Computed values

According to DFT-PBEsol, Cd<sub>2</sub>HgZnTe<sub>2</sub>SeS (Pmm2, No. 25) has a shear modulus (Hill average) of 16.56 GPa, a Young's modulus (Hill average) of 44.69 GPa, a highest zone-centre vibration of the computed cell of 255.1 cm⁻¹, an energy of mixing from Cd2HgZnSe3S and Cd2HgZnTe3S in the Pmm2 structure of 14.18 meV/atom, a Poisson's ratio (Hill average) of 0.349 and a longitudinal speed of sound in a polycrystal of 3.390 km/s.
At the r2SCAN+D3(BJ) level, Be<sub>3</sub>ZnAt<sub>8</sub> (C2, No. 5) shows a density of 6.391 g/cm³, a mean distance to the nearest neighbour of 2.543 Å, a lattice constant a of 8.887 Å, a lattice constant b of 11.65 Å, a lattice constant c of 8.896 Å and a β of the conventional cell of 90.85 °.
At the GFN1-xTB (tight binding) level, ZrS<sub>3</sub> (zirconium trisulfide) (P2<sub>1</sub>/m, No. 11) (+2.25% uniaxial strain along [100]) (remark: doubtful: it relaxed to a cell whose proportions differ from the given one's by over 8%) shows a volume of 19.2 Å³ per atom.
According to DFT-r2SCAN, GaAl4Sb5 (Imm2) has an energy of formation of -0.26 eV per atom.
According to PET-OMat-S (machine-learned potential), Ga<sub>2</sub>B<sub>2</sub>N<sub>2</sub>SbAs (Cm, No. 8) has a bulk modulus of 111 GPa.
At the r2SCAN+D3(BJ) level, Ti<sub>2</sub>SnSe<sub>6</sub> (P-3m1, No. 164) (remark: without LO-TO splitting) shows a top optical phonon of 295 cm⁻¹.
At the DFT-r2SCAN level, NaCa<sub>2</sub>InBr<sub>6</sub> (R3, No. 146) shows a mean electron mass of 0.83 electron masses.
At the DFT-r2SCAN level, tetragonal CuGe2PdSr (No. 119) (P = 12 GPa) shows a calculated band gap of 0.00 eV.
At the DFT-HSE06 level, BiSbS<sub>2</sub>O<sub>6</sub>F<sub>2</sub> (Pm, No. 6) (remark: doubtful: the cell and its end members may not have kept one structure) shows an energy of mixing from BiSO3F and SbSO3F in the P21/m structure of 5.866 meV/atom.
According to DFT-HSE06, RhNiCuAl<sub>3</sub> (P4mm, No. 99) (remark: without LO-TO splitting) has a top optical phonon of 388 cm⁻¹.
According to HSE12s, La<sub>2</sub>Rh<sub>3</sub>Ni (R-3m, No. 166) has a volume of 17.8 Å³ per atom.
According to DFT-PBEsol, cubic boron arsenide (-1% biaxial strain in the (110) plane) (remark: without LO-TO splitting) has a top optical phonon of 709 cm⁻¹. Experimentally, unstrained BAs (zinc blende, F-43m) has a highest zone-centre phonon of 698 cm⁻¹ (single crystal, 294 K, Raman spectroscopy).